Simulation summary

MACE-MPA-0 (machine-learned potential) gives Na2GeO2 (space group No. 15) a volume of 17 Å³ per atom.

TPSS gives rutile-type ZrO2 (remark: doubtful: it includes the strain energy of another functional's geometry) a formation energy of -3.4 eV per atom. Measurements on ZrO2 (phase not stated) find a formation enthalpy of -1097 kJ/mol (298 K).

DFT-PBEsol gives intermetallic AlCo2 (space group No. 227) a density of 6.862 g/cm³, a mean distance to the nearest neighbour of 2.447 Å, a lattice constant a of 6.545 Å and a mean distance from the Al site to its 16 nearest neighbours of 2.744 Å.

DFT-PBEsol predicts that rock-salt LiCl (space group Fm-3m) has a lattice constant a of 5.064 Å, a density of 2.168 g/cm³, a mean distance to the nearest neighbour of 2.532 Å, a shortest distance from Cl to its first shell of neighbours of 2.532 Å and a longest distance from Cl to its first shell of neighbours of 2.532 Å. When it is measured, a = 5.13 Å (rock-salt (B1), 298 K) and the density is 2.068 g/cm³ (rock salt, 295 K, X-ray density).

hybrid DFT (HSE06) predicts that LaGdCuO4 (lanthanum gadolinium copper oxide) (space group No. 63) has a largest spin moment on one atom of 6.853 μB.

DFT-PBEsol gives fluorite-type CoSi2 (-0.5% uniaxial strain along [111]) a lowest optical phonon at the zone centre (negative if imaginary) of 342.0 cm⁻¹.

DFT-PBEsol gives BaSrZrSnO6 (space group No. 216) (+1.5% uniaxial strain along [001]) a volume of 14 Å³ per atom.

LAK gives ZrTaN2 (zirconium tantalum nitride) (space group No. 123) a calculated band gap of 0.0 eV.

PBE0 gives HgZnSTe (space group R3m) a calculated band gap of 1.1 eV.

optB88-vdW gives Hf2WC3 (hafnium tungsten carbide) (space group No. 139) a volume of 12 Å³ per atom.

DFT-PBE gives cubic SrHfO3 (space group Pm-3m) (at 9 GPa) a mean electron effective mass of 0.46 electron masses.

DFT (r2SCAN) predicts that KCl (potassium chloride) has a mean electron effective mass of 0.45 electron masses. When KCl (Fm-3m) is measured, the electron mass is 0.922 m_e (polaron mass, low temperature, cyclotron resonance).

hybrid DFT (HSE06) predicts that Ge5SnN8 (space group No. 6) (-0.5% biaxial strain in the (100) plane) has a calculated smallest direct gap of 2.755 eV.

DFT (LDA) gives Cu4Zn4AsP3 (space group No. 215) (+3% biaxial strain in the (001) plane) a volume of 15 Å³ per atom.

rSCAN gives B2SbAs (space group R3m) a calculated band gap of 0.8 eV.

DFT-PBEsol predicts that MgCuO2 (magnesium copper oxide) (space group No. 31) has a density of 4.320 g/cm³, a mean distance to the nearest neighbour of 1.942 Å, a lattice constant a of 3.302 Å, a lattice constant b of 5.370 Å, a lattice constant c of 5.196 Å and a mean distance from the Cu site to its 4 nearest neighbours of 1.948 Å.

PBE+D3 gives intermetallic LiBaBi (space group No. 187) a mean electron effective mass of 0.07 electron masses.

MACE-MPA-0 (machine-learned potential) predicts that MgCl2 (magnesium chloride) (space group No. 136) (-2% biaxial strain in the (001) plane) has a volume of 22 Å³ per atom. In experiments on unstrained MgCl2 (P-3m1), the volume is 22.68 Å³/atom (diffraction).

PET-OMat-S (machine-learned potential) gives a two-dimensional (2D) nanosheet of CaCdCl4 (calcium cadmium chloride) (+3% uniaxial strain in its plane, at right angles to a shortest lattice vector, other dimensions held) a lowest optical phonon at the zone centre (negative if imaginary) of 54.62 cm⁻¹.

DFT-PBE predicts that Cr3Si (chromium silicide) (space group No. 223) has a formation energy of -0.3 eV per atom. Experimentally, it has a formation enthalpy of -141.5 kJ/mol, or -0.3666 eV/atom (298 K).

rev-vdW-DF2 predicts that intermetallic Fe2CoNi (space group No. 123) has a net magnetic moment of 1.8 μB per atom.

GW (G₀W₀@PBE) gives CaSnO2Se (space group No. 38) (at 10 GPa) a calculated band gap of 1.0 eV.

DFT-PBEsol gives TaNbN2 (tantalum niobium nitride) (space group No. 174) a formation energy of -1.4 eV per atom.

DFT-PBE predicts that PdNi3Si2 (palladium nickel silicide) (space group No. 164) (at 4.5 GPa) has a change in volume of -2.301 %.

DFT-PBEsol gives CsCl-type MnPd (-1% uniaxial strain along [001]) (remark: doubtful) a density of states within about 0.4 eV of the Fermi level of 0.587 states/eV per atom.

MACE-MPA-0 (machine-learned potential) predicts that HfZr2O6 (hafnium zirconium oxide) (space group No. 164) has a volume of 11 Å³ per atom.

DFT-PBEsol gives Ti2AgCu (space group P4mm) (-0.75% biaxial strain in the (001) plane) a density of states at the Fermi level of 0.605 states/eV per atom and a mean Fermi velocity of 3.893 10⁵ m/s.

GFN1-xTB (tight binding) gives CuPt-ordered Ga2PAs (space group R3m) (+0.75% biaxial strain in the (0001) plane) (remark: without LO-TO splitting) a highest zone-center phonon frequency of 302 cm⁻¹.

HSE06@PBE gives In3GaAl2N6 (indium gallium aluminum nitride) (space group No. 156) (-2% uniaxial strain along [0001]) a calculated smallest direct gap of 1.336 eV.

DFT (r2SCAN) gives intermetallic MoNi2Al (space group No. 225) a lowest optical phonon at the zone centre (negative if imaginary) of 143.2 cm⁻¹.

DFT-PBEsol gives Li8HfO6 (lithium hafnium oxide) (space group No. 148) (+3.6% biaxial strain in the (0001) plane, other dimensions held) a mean distance to the nearest neighbour of 1.989 Å, a shortest distance from Li to its first shell of neighbours of 1.951 Å and a longest distance from Li to its first shell of neighbours of 2.687 Å.

LAK predicts that MnNiO2 (manganese nickel oxide) (space group No. 10) has a net magnetic moment of 0.0 μB per atom.